Computed values

Crystal; Symmetry; Case; Functional; Remark; Result; measured
In₂AsSb; P-4m2, #115; -; DFT (PBEsol); -; average volume per atom 31 Å3/atom; -
Y₂Re₄SiGeC₂; Amm2, #38; (001) biaxial strain, ε = -0.8%; DFT (PBEsol); -; "density of states within about 0.2 eV of the Fermi energy 0.468 states/eV per atom; strain-induced change in total energy 2.182 meV/atom; mean in-plane stress (negative in compression) -2.714 GPa"; -
HfZrSe₂Te₂; -; isolated sheet; DFT (PBEsol); doubtful; density of states within about 0.2 eV of the Fermi energy 0.143 states/eV per atom; -
W₃MoFe₈; P3m1, #156; (10-10) biaxial strain, ε = +2%; DFT (PBE); doubtful; "density of states within about 0.4 eV of the Fermi energy 1.130 states/eV per atom; spin polarization near the Fermi level 9.76 %; largest atomic spin magnetic moment 1.506 μB; strain-induced change in total energy 13.06 meV/atom; mean in-plane stress (negative in compression) 8.458 GPa"; -
PbSi₅Ge₅C; Cm, #8; -; LAK; -; CBM effective mass 0.10 mₑ; -
GaSb; I-4m2; -; PET-OMat-S (machine-learned potential); -; average volume per atom 24 Å3/atom; -
ZrGeO₄; P-4m2, #115; pressure: 3 GPa; GLLB-SC; doubtful; orientationally averaged effective hole mass (harmonic average) 2.017 mₑ; -
Ge₂N₂O; Cmc2₁, #36; pressure: 4 GPa; DFT (PBEsol); -; "lattice parameter along the a axis 9.193 Å; lattice parameter b 5.653 Å; unit-cell edge length c 5.060 Å; density ρ 4.781 g/cm3; nearest-neighbor distance averaged over all atoms 1.785 Å; average nearest-neighbor distance at the 4-coordinate Ge site 1.809 Å"; Ge2N2O (Cmc21): a = 9.312, b = 5.755, c = 5.105 Å (diffraction, on the paper's own axes)
Ga4Ge; R-3m; -; MACE-MPA-0 (machine-learned potential); -; average volume per atom 25 Å3/atom; -
Ba₂ZrSnO₆; Fm-3m, #225; -; revTPSS; -; average volume per atom 15 Å3/atom; -
L12 Fe3Ni; Pm-3m; -; DFT (PBE); -; "density of states within about 0.2 eV of the Fermi energy 1.357 states/eV per atom; spin polarization near the Fermi level 15.26 %; largest atomic spin magnetic moment 1.878 μB"; -
Pb₅HgS₆; P-6m2, #187; -; DFT (PBEsol); -; enthalpy of formation -0.4 eV/atom; -
Pb3HfTi2O9; Pmm2; -; DFT-LDA; -; average volume per atom 13 Å3/atom; -
Pt₂Al₃; P-3m1, #164; -; r2SCAN meta-GGA; without LO-TO splitting; highest phonon wavenumber at q = 0 (without LO–TO splitting) 358 cm^-1; -
AlSb; F-43m, #216; -; TPSS; -; enthalpy of formation -0.1 eV/atom; formation enthalpy -0.261 eV/atom (zincblende, 298.15 K)
LaSn2TaO6; C2/m; -; DFT (PBEsol); -; average volume per atom 15 Å3/atom; -